## antifluorite GeMg2 (Fm-3m), (111) surface plane, film 11.0 angstroms in thickness
GGA-PBEsol results
ionization potential: 3.33 eV

## cubic GaP, (110) surface plane, film 15.4 angstroms in thickness
HSE results
ionization potential: 5.78 eV
experiment: ionisation energy = 6.01 eV ((110) face)

## Li2NbO6Ta (R-3), (11-20) surface plane, film 5.2 angstroms in thickness
GGA-PBE results
remark: doubtful: the cells may differ in a second way, such as a distortion that only some of them made, so their differences needn't come from the stated change
ionization potential: 6.66 eV

## HfO2, 2D sheet
GGA-PBE results
ionization potential: 7.88 eV

## AsMgNa (P4/nmm), (001) surface plane, film 21.6 angstroms in thickness
HSE03 results
ionization potential: 3.25 eV

## alpha-cristobalite-like CO2 (P41212), (100) surface, 8.1 Å film
SCAN results
ionization potential: 8.75 eV

## GeSe6Sn2, neutral Sn-on-Se antisite defect (next to 1 Ge and 2 Sn) in a sheet, supercell of 27 atoms
GGA-PBEsol results
remark: doubtful
ionization potential: 4.97 eV

## AgBiO2 (C2/m), (010) surface plane, film 7.1 angstroms in thickness
GGA-PBEsol results
ionization potential: 4.94 eV

## PdPtSe4 (P21/c), (001) surface plane, film 11.8 angstroms in thickness
GGA-PBE results
ionization potential: 4.59 eV

## Zr3TiSe8 (Pmm2), sheet, 1 layer
vdW-DF-C09 results
remark: doubtful
ionization potential: 5.86 eV

## BaO2Sr, (11-20)-oriented film, ~8 Å slab cut parallel to the {110} planes of the cubic parent structure
r²SCAN results
ionization potential: 3.02 eV

## Al5As4P (R3m), (11-20) surface plane, film 8.0 angstroms in thickness
WC results
ionization potential: 5.43 eV

## Cd2STe2Zn (P3m1), (11-20) surface plane, film 4.3 angstroms in thickness
HSE06@PBE results
ionization potential: 6.03 eV

## ZnTiSb2 (R3m), sheet, 3 layers
optB88-vdW results
remark: doubtful
ionization potential: 4.55 eV

## F2NaRb (P4/mmm), (110) surface plane, film 7.9 angstroms in thickness
r²SCAN results
ionization potential: 5.76 eV

## MoOS3W, 2D sheet
GGA-PBEsol results
remark: doubtful
ionization potential: 5.86 eV

## MgO, (110) film, about 12 Å thick
HSE06@PBE results
ionization potential: 5.98 eV

## Li3LaCSe (P3m1), (11-20) surface, 6.1 Å film
AM05 results
ionization potential: 2.86 eV

## Cd3Mg2SeTe4 (Cm), (010) surface plane, film 4.6 angstroms in thickness
GGA-PBE results
ionization potential: 5.69 eV

## GeS2, sheet
GGA-PBEsol results
ionization potential: 5.58 eV

## InTe, 2D sheet
GGA-PBEsol results
ionization potential: 5.49 eV

## Cs2Se (Pnma), (001) surface plane, film 16.0 angstroms in thickness
GGA-PBEsol results
ionization potential: 2.90 eV

## hexagonal La2O2S, (10-11) surface plane, film 9.3 angstroms in thickness
r²SCAN results
ionization potential: 5.00 eV

## GaLiTe2 (R3m), (11-20) surface plane, film 15.4 angstroms in thickness
GGA-PBE results
ionization potential: 5.10 eV